Nb3MoS8 in Cm, sheet, 1 layer | rev-vdW-DF2 | ΔHf: -1.1 eV per atom
C54 titanium digermanide | GGA-PBE | ΔHf: -0.4 eV per atom
cubic palladium diselenide, (100) surface, 12.4 Å thick layer | r²SCAN | work function φ: 5.1 eV; vs expt.: PdSe2 (puckered pentagonal layered, Pbca): work function 4.88 eV (film, 20 layers, Kelvin probe force microscopy)
monoclinic gallium(III) oxide | MACE-MPA-0+D3(BJ) (machine-learned potential) | atomic volume: 11 Å³/atom; vs expt.: volume 10.44 Å³/atom (273 K, diffraction)
ordered Hf0.75Ti0.25SSe in P3m1, neutral S-on-Se antisite (site 1 of 4), relative to the pure elements, supercell of 48 atoms | GGA-PBEsol (remark: doubtful: it includes the strain energy of another functional's geometry) | defect formation energy: -0.4 eV
NbTa2C3 in I4/mmm | GGA-PBE | ΔHf: -0.7 eV per atom
Ga2ZnLi2Na4 in Cm | PET-OMat-S (machine-learned potential) | highest Γ-point phonon frequency of the simulation cell: 289.2 cm⁻¹
GaAlAs2 in Pmn21, (100) surface, 8.1 Å film | HSE06@PBE | calculated electronic band gap: 1.7 eV
ordered InSb0.75As0.25 in P-43m | r²SCAN | lattice parameter along the a axis: 6.451 Å
Bi2O2Te (bismuth oxytelluride) in I4/mmm, (101) surface, 7.7 Å thick layer | GGA-PBEsol | calculated smallest direct gap: 1.134 eV
Al4Ni3Pt in P4/mmm, (110) surface, 10.2 Å thick layer | GGA-PBEsol | surface energy γ: 1.6 J/m^2
Zr2BC in R-3m, (10-10) surface, 4.8 Å film | AM05 | calculated electronic band gap: 0.0 eV
BiSbSeTe2, 2D sheet | GGA-PBEsol (remark: doubtful) | ionization energy: 5.3 eV
Pb2SnS2Te in P3m1 | GGA-PBE | lattice parameter along the a axis: 4.335 Å | unit-cell parameter c: 10.73 Å
MoN (molybdenum mononitride) in P6_3/mmc, (11-20) surface, 7.1 Å thick layer | DFT-LDA | work function φ: 4.3 eV; vs expt.: MoN (phase not stated): work function 5.33 eV (capacitor top electrode material)
CoB in Pnma, (010) surface, 7.6 Å film | WC | work function φ: 5.2 eV